Computed values

CsMg₂Zn₂As₃ in P-4m2 was studied in MN15, where its computed largest spacing between adjacent energy levels near the Fermi level equals 2.628 eV and its computed energy gap between occupied and unoccupied states equals 2.628 eV.
Within hybrid DFT (HSE06), In₃Ga₄As₇ in R3 is found to have a computed largest spacing between adjacent energy levels near the Fermi level of 0.839 eV and a computed energy gap between occupied and unoccupied states of 0.839 eV.
Within DSH, Li₆CuB₄O₁₀ in P1 (remark: doubtful) is found to have a computed largest spacing between adjacent energy levels near the Fermi level of 8.281 eV.
Zn substituting for Ge in Y2GeO5 in C2/c (1 in 4) was studied in DD-RSH-CAM (remark: doubtful), where its computed largest spacing between adjacent energy levels near the Fermi level equals 3.890 eV.
Within HSE03, a Se_S center (next to 1 Sb) in a sheet of SbS₂ (1 in 20) (remark: doubtful: the cells may differ in a second way, such as a distortion that only some of them made, so their differences needn't come from the stated change) is found to have a computed largest spacing between adjacent energy levels near the Fermi level of 2.056 eV and a computed energy gap between occupied and unoccupied states of 2.056 eV.
A Vac_Sr (q = 0) center in BaSr₂ZnF₈ in P2/m (36-atom cell) was studied in DFT (r2SCAN), where its computed largest spacing between adjacent energy levels near the Fermi level equals 6.099 eV and its computed energy gap between occupied and unoccupied states equals 0.000 eV.
A Ga_B (q = 0) center in In₂GaBAs₄ in Pmm2 (32-atom cell) was studied in TPSSh, where its computed largest spacing between adjacent energy levels near the Fermi level equals 0.589 eV and its computed energy gap between occupied and unoccupied states equals 0.589 eV.
Na₂TaBiO₆ in R3 was studied in HISS (remark: doubtful), where its computed largest spacing between adjacent energy levels near the Fermi level equals 4.015 eV and its computed energy gap between occupied and unoccupied states equals 4.015 eV.
Au substituting for Cu in CuTa2O6 in Imm2 (1 in 4) was studied in DFT (r2SCAN), where its computed largest spacing between adjacent energy levels near the Fermi level equals 1.212 eV and its computed energy gap between occupied and unoccupied states equals 0.000 eV. When undoped CuTa2O6 (phase not stated) is measured, the band gap is 2.4 eV.
Within hybrid DFT (HSE06), Pb₅Sn₂S₅Se₂ in Cm is found to have a computed largest spacing between adjacent energy levels near the Fermi level of 0.437 eV and a computed energy gap between occupied and unoccupied states of 0.437 eV.
A Mo_Y center in Y₃ScO₆ in R-3 (1 in 12) was studied in r2SCAN+rVV10 (remark: doubtful), where its computed largest spacing between adjacent energy levels near the Fermi level equals 2.442 eV.
Sc5GaN6 in Pmmm was studied in HISS, where its computed largest spacing between adjacent energy levels near the Fermi level equals 1.927 eV and its computed energy gap between occupied and unoccupied states equals 1.927 eV.
Within evGW0@PBEsol, an Al_Ga center (site 1 of 2) in Ga₂B₃N₅ in Cm (1 in 6) is found to have a computed largest spacing between adjacent energy levels near the Fermi level of 4.180 eV and a computed energy gap between occupied and unoccupied states of 4.180 eV.
A La_Ca center in Ca₂NI in P6₃/mmc (1 in 16) was studied in AM05, where its computed largest spacing between adjacent energy levels near the Fermi level equals 2.159 eV and its computed energy gap between occupied and unoccupied states equals 0.000 eV.
Within v2-sregTM, ordered Rb₀.₅Li₀.₅Br in Immm is found to have a computed largest spacing between adjacent energy levels near the Fermi level of 4.449 eV and a computed energy gap between occupied and unoccupied states of 4.449 eV.
A Vac_Rb (q = 0) center (6-fold site) in Rb₄PbBr₆ in R-3c (44-atom cell) was studied in DD-RSH-CAM (remark: doubtful: the k-mesh, or the interpolation on it, may be too coarse), where its computed largest spacing between adjacent energy levels near the Fermi level equals 4.885 eV.
Within hybrid DFT (HSE06), a S_Se center (next to 3 Mg and 3 Pb) in MgPbSe₂ in C2/m (1 in 16) is found to have a computed largest spacing between adjacent energy levels near the Fermi level of 1.274 eV and a computed energy gap between occupied and unoccupied states of 1.274 eV.
Within hybrid DFT (HSE06), a Se_Sn (q = 0) center in a sheet of Hf₂SnSe₆ (36-atom cell) is found to have a computed largest spacing between adjacent energy levels near the Fermi level of 1.262 eV and a computed energy gap between occupied and unoccupied states of 1.262 eV.
β-InSe was studied in HSE06+D3(BJ), where its computed largest spacing between adjacent energy levels near the Fermi level equals 1.250 eV and its computed energy gap between occupied and unoccupied states equals 1.250 eV. In experiments on it, the band gap is 1.34 eV (as the energy of the lowest free exciton, at 17 K, by optical absorption, on a single crystal).
Within HSE06+D3(BJ), Zn substituting for Se (site 2 of 2) in γ-GaSe in R3m (1 in 14) (remark: doubtful) is found to have a computed largest spacing between adjacent energy levels near the Fermi level of 0.770 eV. In the lab, undoped GaSe (R3m) shows a band gap of 2.0 eV.
An As_Se center (next to 3 Hf) in Hf₂ZrS₄Se₂ in P3m1 (1 in 8) was studied in HSE06+D3(BJ) (remark: doubtful: the k-mesh, or the interpolation on it, may be too coarse), where its computed largest spacing between adjacent energy levels near the Fermi level equals 0.310 eV.
Within M06-SX, AuAgF₅ in C2/c is found to have a computed largest spacing between adjacent energy levels near the Fermi level of 2.219 eV and a computed energy gap between occupied and unoccupied states of 0.000 eV.
A neutral Ge-on-Si antisite (site 1 of 6) in Sn3GeSi6 in Cm (30-atom cell) was studied in hybrid DFT (HSE06), where its computed largest spacing between adjacent energy levels near the Fermi level equals 0.351 eV and its computed energy gap between occupied and unoccupied states equals 0.351 eV.
A S_Se (q = 0) center (site 2 of 4) in ordered SnS₁.₂Se₀.₈ in P3m1 (45-atom cell) was studied in HSE06+D3(BJ), where its computed largest spacing between adjacent energy levels near the Fermi level equals 1.360 eV and its computed energy gap between occupied and unoccupied states equals 1.360 eV. Measurements on undoped SnS1.2Se0.8 (alloy, P-3m1) find a band gap of 1.71 eV (300 K, piezoreflectance).